First-principles data

C15 Cr₂Nb (Fd3̄m, #227), substitutional In on the Cr site (In_Cr), 1 in 16
functional: r2SCAN+rVV10
density of states within about 0.4 eV of the Fermi level: 0.894 states/eV per atom

Ge2SSe (P3m1)
functional: r2SCAN
calculated widest gap near the Fermi level: 0.313 eV
calculated gap between filled and empty levels: 0.313 eV
experiment: Ge2SSe (alloy, Pnma): band gap = 1.38 eV (polarised absorption and photoreflectance)